Task: estimate the HSE06 result for P(N) in BiN2Sc4Sn in P-6m2, hexagonal (1 in 8).
Answer: DOS near EF (about ±0.4 eV) 0.359 states/eV per atom

Task: estimate the HISS result for the (100) surface of AgInSe2 in Pna21 (3.7 Å film).
Answer: theoretical minimum direct band gap 3.363 eV
As measured, bulk AgInSe2 (chalcopyrite, I-42d) has a band gap of 1.24 eV (300 K).

Task: estimate the r2SCAN result for Cu4MnPd4 in I4/mmm, tetragonal.
Answer: DOS near EF (about ±0.2 eV) 0.335 states/eV per atom, spin polarization P close to the Fermi level -10.30 % and maximum local spin moment 3.975 Bohr magnetons

Task: estimate the r2SCAN result for Ge substituting for Sb (8-fold site) in BaCaZnSb2 in Cmc21 (1 in 12).
Answer: cell length a 4.628 Å, b-axis length 18.31 Å, cell parameter along the c axis 7.383 Å, ⟨dNN⟩ (dopant site, 8-fold coordination) 3.058 Å and relative variation of the volume per atom -1.239 %

Task: estimate the LDA result for Mo2S5Se3V2 in P1, triclinic.
Answer: DOS near EF (about ±0.4 eV) 0.580 states/eV per atom

Q: What does r2SCAN+SOC give for neutral Ge(Pt) (5-fold site) in Ba2CuGe4Pt3 in P-4m2, tetragonal (30-atom cell)?
A: The DOS near EF (about ±0.4 eV) is 0.458 states/eV per atom.

Q: What does HSE06 give for the (100) face of MoV8 in I4/mmm, tetragonal (4.5 Å film) (remark: doubtful: it includes the strain energy of another functional's geometry)?
A: The surface energy per unit area is 2.7 J m-2.

Task: estimate the r2SCAN result for the (001) face of Br4Cl2K2Nb in C2/m, monoclinic (17.7 Å film) (remark: doubtful: the cell may not be fully relaxed).
Answer: surface energy per unit area 0.1 J m-2

Q: What does r2SCAN give for AgNbZr2 in P4/mmm, tetragonal?
A: The DOS near EF (about ±0.2 eV) is 0.997 states/eV per atom and the ⟨vF⟩ is 3.524 10⁵ m/s.

Task: estimate the PBEsol result for Sb substituting for Te in Cu3NiTe4 in P-43m (1 in 16).
Answer: substitution energy 0.4 eV

Task: estimate the HSE03 result for Cd substituting for Pd in VPd3 in Pm-3m (1 in 24) (remark: not the ground state).
Answer: DOS near EF (about ±0.4 eV) 0.405 states/eV per atom, spin polarization P close to the Fermi level 26.44 % and maximum local spin moment 2.059 Bohr magnetons

Task: estimate the HSE06 result for Al4As2BPSb2 in Pm, monoclinic (remark: doubtful: it includes the strain energy of another functional's geometry).
Answer: BAl4PSb4–BAl4PAs4 mixing energy (R3m endmembers as reference) 25.08 meV/atom

Task: estimate the BEEF-vdW result for the (010) face of CaN6Zr5 in C2/m, monoclinic (14.6 Å film).
Answer: theoretical band gap 0.0 eV

Task: estimate the HSE06 result for Pd substituting for Cu in stannite Cu2CdSiTe4 in I-42m (1 in 8) (remark: doubtful: it includes the strain energy of another functional's geometry).
Answer: substitution energy 0.6 eV

Q: What does HSE06 give for a neutral Mo-on-Ta antisite (next to 5 Mo and 9 Ta) in TaMo in P4/nmm (32-atom cell)?
A: The DOS near EF (about ±0.4 eV) is 0.560 states/eV per atom.

Q: What does PBEsol give for KCdFCl2 in P21/m?
A: The theoretical largest energy gap near the Fermi level is 3.919 eV and the theoretical HOMO-LUMO energy gap ΔEHL is 3.919 eV.

Q: What does HSE06 give for SiTaTi in P4/nmm, tetragonal?
A: The theoretical band gap is 0.0 eV.

Task: estimate the r2SCAN result for Bi substituting for Ti in L12 TiAl3 in Pm-3m (1 in 8).
Answer: DOS near EF (about ±0.4 eV) 0.533 states/eV per atom

Q: What does r2SCAN give for neutral V(S) (site 2 of 2) in Pb7S3Se4 in C2/m, monoclinic (42-atom cell, from the pure elements)?
A: The formation enthalpy is 2.5 eV.

Task: estimate the HSE12s result for Fe(Pd) in Ni4PdTi in F-43m, cubic (1 in 4) (remark: doubtful: the cell isn't fully relaxed).
Answer: DOS near EF (about ±0.4 eV) 0.450 states/eV per atom, spin polarization P close to the Fermi level -29.24 %, net spin magnetisation per cell 11.13 Bohr magnetons and maximum local spin moment 3.810 Bohr magnetons

Q: What does r2SCAN give for a (110) film of RhPtPd2Ga2 (about 7 Å thick (on the ordered crystal's own axes))?
A: The DOS near EF (about ±0.2 eV) is 0.553 states/eV per atom.

Q: What does revM06 give for Au(Ag) (9-fold site) in AgMgSb in I-4c2, tetragonal (1 in 8)?
A: The theoretical largest energy gap near the Fermi level is 1.570 eV and the theoretical HOMO-LUMO energy gap ΔEHL is 1.570 eV.
When undoped AgMgSb (I-4c2) is measured, the band gap is 0.16 eV (estimate from experiment).

Q: What does vdW-DF2 give for a neutral Au vacancy (site 1 of 3) in Au5Zn4Ge in P4/mmm (40-atom cell, from the pure elements) (remark: doubtful: it includes the strain energy of another functional's geometry)?
A: The formation enthalpy is -1.1 eV.

Task: estimate the HSEsol+SOC result for Mo5Ta in P-3m1, trigonal.
Answer: theoretical band gap 0.0 eV

Task: estimate the r2SCAN+SOC result for P(Se) in CS2SeY4 in P2/m, monoclinic (16.7% P).
Answer: DOS near EF (about ±0.4 eV) 0.271 states/eV per atom

Task: estimate the HSE06 result for the (10-10) face of β-O3Te (7.2 Å film).
Answer: average nearest-neighbour interatomic distance 1.823 Å, z_max − z_min of the slab's atomic positions 8.361 Å and minimum interatomic distance 1.754 Å

Q: What does PET-OMAD-S (machine-learned potential) give for Ag(Cu) in stannite CdCu2GeSe4 in I-42m, tetragonal (1 in 8)?
A: The substitution energy is 0.3 eV.

Task: estimate the r2SCAN+SOC result for Sn substituting for In in Au3Ag7In2 in P2/m (1 in 4).
Answer: DOS near EF (about ±0.4 eV) 0.305 states/eV per atom

Q: What does MACE-MPA-0 (machine-learned potential) give for Ta2AlO6 in P42/mnm?
A: The volume per atom is 11 Å³ per atom.

Q: What does PET-OMat-S (machine-learned potential) give for Mn substituting for Sc in LaSc2In3 in P4/mmm (1 in 8)?
A: The substitution energy is 1.3 eV.

Q: What does HSE06 give for the (11-20) face of AcCsS2 in R3m, rhombohedral (4.4 Å film)?
A: The electron affinity (EA) is 1.7 eV.

Task: estimate the MACE-MPA-0 (machine-learned potential) result for a neutral Zn vacancy (site 1 of 3) in MgZn3O4 in P21/m (32-atom cell, from the pure elements).
Answer: formation enthalpy 3.1 eV